Simulation summary

1. tetragonal SnCdTe2 (P-4m2): MACE-MPA-0 (machine-learned potential) volume 42.0 Å³/atom
2. monoclinic MnVCl4I2 (C2/m): r²SCAN+rVV10 volume 28.2 Å³/atom
3. cubic Laves phase TaCo2: revTPSS volume 12.2 Å³/atom [experiment: volume 12.59 Å³/atom (diffraction)]
4. rhombohedral Te3As4 (R-3m), biaxially strained by -1.2% in the (0001) plane: rev-vdW-DF2 volume 25.7 Å³/atom
5. tetragonal Ru2Ir9Co (P4/mmm), at p = 3 GPa: r2SCAN meta-GGA volume 13.8 Å³/atom
6. tetragonal ordered Sn0.5Ge3.5C (I-4m2): GFN1-xTB (tight binding) volume 20.0 Å³/atom
7. orthorhombic TaPtGe (Pnma): r²SCAN+SOC volume 15.9 Å³/atom
8. rhombohedral Mo2Hf2C3 (R3m): r2SCAN meta-GGA volume 12.7 Å³/atom
9. Ag4TeO5 (I4/m): SG4 volume 13.4 Å³/atom
10. tetragonal MoPt3Si2 (P4/mmm): DFT-LDA volume 14.0 Å³/atom
11. Sc3InN4 (Pm-3m), +2% biaxial strain in the (001) plane: DFT (PBEsol) volume 11.9 Å³/atom
12. CoNiCuAl2 (P3m1), at 12 GPa: PET-OMat-S (machine-learned potential) volume 12.3 Å³/atom